intermetallic Ta3Pd2 (I4/mmm, no. 139) | PET-MAD-S 1.6 (machine-learned potential) | atomic volume: 16.7 Å³/atom
strontium hafnium oxide Sr2HfO4 (Pbam, no. 55) | DFT (r2SCAN) | atomic volume: 14.8 Å³/atom
magnesium cadmium selenide MgCd2Se3 (P63mc, no. 186) | OFR2 | atomic volume: 27.4 Å³/atom
Y2OS2 (Ibam) | SevenNet-0 (machine-learned potential) | atomic volume: 19.8 Å³/atom; vs observed: Y2OS2 (P21/c): volume = 19.20 Å³/atom (293 K, diffraction)
K2NaH2F (Cmcm, no. 63) | r²SCAN+D4 | atomic volume: 18.2 Å³/atom
indium gallium aluminum arsenide InGaAlAs3 (Cc, no. 9) | DFT (r2SCAN) | atomic volume: 24.5 Å³/atom
fluorite-type PtIn2 | HSEsol | atomic volume: 21.2 Å³/atom; vs observed: volume = 21.48 Å³/atom (diffraction)
B31 NiSi | DFT (LDA) | atomic volume: 11.5 Å³/atom; vs observed: volume = 12.09 Å³/atom (diffraction)